Computed values

Calculations on Sn$_2$BaO$_3$ (Imma) with DFT-HSE06 yield a lattice constant a of 6.223 Å, a lattice constant b of 8.087 Å, a lattice constant c of 10.31 Å, a density of 5.413 g/cm³ and a mean distance to the nearest neighbour of 2.179 Å.
Calculations on AlInV2O8 (C2/m) with PET-OMAD-S+D3(BJ) (machine-learned potential) yield a mean lattice thermal conductivity at 300 K of 10.58 W/(m K) and a mean lattice thermal conductivity at 300 K with a single isotope of each element of 10.59 W/(m K).
With DSH, we obtain for HgAg$_2$GeS$_4$ (I$\bar{4}$2m) (-3% (001) biaxial strain) a calculated smallest direct gap of 1.730 eV.
With DFT-PBEsol, we obtain for TiNbHfN$_3$ (P312) an energy of formation of -1.41 eV per atom.
With DFT-r2SCAN, we obtain for Li$_3$Ni (P4/mmm) a resistivity times mean free path, ρλ (in the basal plane) of 7.535 10⁻¹⁶ Ω m² and a resistivity times mean free path, ρλ (along c) of 18.38 10⁻¹⁶ Ω m².
With rVV10, we obtain for ordered ScOCl$_{0.5}$Br$_{0.5}$ (Pmm2) a volume of 19.6 Å³ per atom.
With r²SCAN+D3(BJ), we obtain for ordered Zr$_{0.5}$Ti$_{0.5}$Te$_2$Br$_2$ (C2) an energy of formation of -1.08 eV per atom.
With DFT-HSE06, we obtain for MgPb3SnS5 (R3m) a mean electron mass of 0.27 electron masses.
With DFT-PBEsol, we obtain for K$_6$B$_2$Sb$_3$As (P1) a volume of 34.3 Å³ per atom.
With GW (G₀W₀@PBEsol), we obtain for SbF3 (Ama2) (at 1.5 GPa) a calculated smallest direct gap of 7.255 eV.
With DFT-r2SCAN, we obtain for IrLaH$_6$ (R$\bar{3}$m) (-1.2% (11$\bar{2}$0) biaxial strain) a strain normal to the (11-20) plane of 0.684 %.
Calculations on Hg$_4$BeS$_5$ (I$\bar{4}$) with DFT-PBEsol (remark: doubtful: the gap is so narrow that the bands may be inverted) yield a mean electron mass of 0.04 electron masses.
With rev-vdW-DF2, we obtain for SnGe$_2$Te$_3$ (Cm) a calculated smallest direct gap of 0.299 eV.
With MACE-MPA-0 (machine-learned potential), we obtain for Al$_3$Zr (Pm$\bar{3}$m) (pressurized to 12 GPa) (remark: without LO-TO splitting) a top optical phonon of 388 cm⁻¹.
With WC, we obtain for K2SCl4 (I4/mmm) (remark: without LO-TO splitting) a top optical phonon of 267 cm⁻¹.
Calculations on AlNiGe (F$\bar{4}$3m) (ε_[110] = +1.6%, uniaxial) with DFT-PBEsol yield a lowest optical phonon at the zone centre (negative if imaginary) of 204.8 cm⁻¹.
Calculations on AlIr$_3$V$_2$ (P4/mmm) with LAK yield a volume of 13.9 Å³ per atom.
With DFT-r2SCAN, we obtain for Al$_2$Ti (P2$_1$/m) (using the NiAl$_2$ cell parameters) a mean distance to the nearest neighbour of 2.564 Å and a mean distance from the Ti site to its 12 nearest neighbours of 2.658 Å.
Calculations on ScCa$_2$Se$_3$ (Immm) with MS-PBEl yield a volume of 24.6 Å³ per atom.
With DFT-r2SCAN, we obtain for MgZn3STeSe2 (Pmm2) a density of 4.632 g/cm³, a mean distance to the nearest neighbour of 2.447 Å, a lattice constant a of 4.070 Å, a lattice constant b of 8.287 Å, a lattice constant c of 5.719 Å and a mean distance from Se to its 4 nearest neighbours of 2.492 Å.
With vdW-DF-cx, we obtain for Sn$_3$NiBa (I4mm) a volume of 25.0 Å³ per atom.
With DFT-PBEsol, we obtain for GaAuSe$_2$ (P4$_2$/m) (+2% equibiaxial strain in (110), other strain components zero) (remark: without LO-TO splitting) a top optical phonon of 275 cm⁻¹.
With rVV10, we obtain for 3R-MoS$_2$ (R3m) (sheared by +3.6% between the [1$\bar{1}$00] and [0001] axes) (remark: without LO-TO splitting) a top optical phonon of 441 cm⁻¹. When unstrained MoS2 (P63/mmc) is measured, the highest zone-centre phonon is 470 cm⁻¹ (300 K, infrared reflectivity).
With DFT-r2SCAN, we obtain for Cu$_3$CdRh$_2$ (Cmmm) (remark: without LO-TO splitting) a top optical phonon of 235 cm⁻¹.
With DFT-PBEsol, we obtain for Ti$_2$Mg$_2$SrO$_7$ (Imm2) a volume of 11.0 Å³ per atom.
With vdW-DF2, we obtain for HfPtPd2 (P4/mmm) a density of states within about 0.2 eV of the Fermi level of 0.435 states/eV per atom, a mean Fermi velocity of 2.286 10⁵ m/s, a shear modulus (Hill average) of 61.83 GPa, a Young's modulus (Hill average) of 163.5 GPa, an elastic constant C11 of 216.7 GPa and an elastic constant C12 of 146.3 GPa.
Calculations on Y4AsP2Se (P2/m) with BEEF-vdW yield an energy of formation of -1.72 eV per atom.
With DFT-HSE06, we obtain for CrMgO$_4$ (Cmcm) a calculated band gap of 3.76 eV.
With DFT-HSE06, we obtain for YbIn2Sb2 (P-3m1) a volume of 31.6 Å³ per atom.
Calculations on Al$_6$ZrSc$_2$ (P6/mmm) with DFT-r2SCAN yield a density of states within about 0.2 eV of the Fermi level of 0.318 states/eV per atom.
With r²SCAN+D4, we obtain for RbNaCd2P2 (P4mm) (remark: doubtful) a hole mass (harmonic mean over directions) of 0.548 m_e.
Calculations on Ti$_2$CS (R3m) with OFR2 yield a mean Fermi velocity of 3.169 10⁵ m/s.